Al5Fe (space group P-62m), opposite spins on successive (0001) layers
functional: DFT (PBEsol)
lattice parameter a: 4.712 Å
lattice parameter c: 4.422 Å
volumetric mass density: 3.725 g/cm3
average nearest-neighbour interatomic distance: 2.638 Å

BaIrLa2 (space group R-3m), -1% (0001) biaxial strain
functional: DFT (r2SCAN)
atomic volume: 40.8 Å³/atom

Co4Ga2MgV (space group P4/mmm)
functional: MS0
remark: doubtful
density of states within about 0.2 eV of the Fermi energy: 0.651 states/eV per atom
spin polarization P close to the Fermi level: 20.09 %
largest local magnetic moment (spin contribution): 0.698 μB

CN3NbV3 (space group P3m1)
functional: PET-OMat-S (machine-learned potential)
bulk modulus B_0: 309 GPa

GaIn2Mg3Sr3 (space group P-62m)
functional: SOGGA
remark: doubtful
density of states within about 0.2 eV of the Fermi energy: 0.614 states/eV per atom

NpSi3 (space group P4/mmm), +2.4% biaxial strain in the (001) plane, other dimensions held
functional: hybrid DFT (HSE06)
density of states within about 0.4 eV of the Fermi energy: 0.421 states/eV per atom
largest local magnetic moment (spin contribution): 3.299 μB
elastic strain energy: 15.29 meV/atom
average in-plane stress (tensile positive): 5.453 GPa

AuBa6Zn (space group I4/mmm)
functional: hybrid DFT (HSE06)
computed band gap: 0.00 eV

BaFGaSi (space group P4/nmm), same cell size and shape as BaAlSiF
functional: DFT (LDA)
remark: doubtful
density of states within about 0.2 eV of the Fermi energy: 0.131 states/eV per atom

GdGe2NiSn4 (space group R-3m)
functional: MACE-MPA-0 (machine-learned potential)
atomic volume: 24.0 Å³/atom

BIn3N8Y4 (space group P3m1)
functional: DFT (PBEsol)
atomic volume: 15.7 Å³/atom

Nb4SiC2P (space group P-6m2)
functional: PBEsol+DMFT
largest persistent d-electron local moment in the paramagnet: 0.084 μB
max. instantaneous d moment: 1.688 μB
quasiparticle mass renormalization: 1.060

C6H2F4O2 (space group P2_1/c)
functional: HSE06+D3
computed band gap: 4.32 eV

CaN2Sn (space group P4/nmm), same cell size and shape as CaZrN2
functional: AM05
computed band gap: 0.31 eV
measured: unstrained CaN2Sn (R-3m): band gap = 2.3 eV (UV-vis diffuse reflectance)

Mg2CdCo4O7 (space group R3m)
functional: SOGGA
remark: doubtful: it includes the strain energy of another functional's geometry
E_form: -1.17 eV atom⁻¹

SrMnSb (space group P4/nmm), at 4.5 GPa
functional: hybrid DFT (HSE06)
atomic volume: 25.6 Å³/atom

Pd2CuGa (space group P4/mmm)
functional: mBEEF
E_form: -0.54 eV atom⁻¹